We ran PBE0 on Na2MnGe2Se6 [I4/mcm] and found that its m_spin(Mn) is 4.43 μ_B. When rock-salt EuSe is calculated with HSE06+D3, the m_spin(Eu) is 6.90 μ_B. Experiment gives it an ordered moment of 6.96 μB (NaCl type, for Eu, extrapolated to 0 K). When potassium gallium tin selenide (KGaSnSe4) [#23] is calculated with vdW-DF2, the cell length a is 6.732 Å, the unit cell dimension b is 8.462 Å and the c is 8.454 Å. We ran r2SCANh on rock-salt CaO [#225] and found that its elastic stiffness c33 is 236 GPa, its elastic stiffness c44 is 80.9 GPa and its elastic stiffness c66 is 80.9 GPa. In the lab, it shows a C44 of 83 GPa. When rutile GeO2 [P42/mnm] is calculated with r2SCAN0, the computed bandgap energy is 5.43 eV. In the lab, GeO2 (P42/mnm) shows a band gap of 4.68 eV (rutile, 10 K, optical absorption). When Eu9MgB20O41S2 [#176] is calculated with BLYP, the cell length a is 8.433 Å and the c is 25.492 Å. When BaTe4O9 [#15] is calculated with HSE06 hybrid DFT, the total (electronic + ionic) dielectric constant is 16.9. In experiments on BaTe4O9 (monoclinic), the static permittivity is 17.5 (ceramic, microwave). We ran MACE-MPA-0 (a learned potential that was trained on PBE), at its own relaxed structure and not DFT's on intermetallic Mg2Cu [#70] and found that its volume per atom is 18.3 Å^3/atom. Experiment gives it a volume of 18.22 Å³/atom (diffraction). We ran AM05 on kesterite Cu2ZnGeSe4 and found that its heat of formation is -0.34 eV atom⁻¹. When sodium aluminum germanide (NaAlGe) [#129] is calculated with rVV10, the cell length a is 4.200 Å and the c is 7.409 Å. In the lab, NaAlGe (P4/nmm) shows a = 4.164, c = 7.427 Å (diffraction). When α-Zn2SiO4 is calculated with B3LYP, the computed smallest direct gap is 4.97 eV. As measured, it has a band gap of 5.4 eV (willemite). When magnetite (Fe3O4) is calculated with DFT-LDA, the magnetic moment is 0.53 μB per atom. When Fe3O4 (Fd-3m) is measured, the saturation moment per atom is 0.581 μB (inverse spinel (magnetite), 0 K).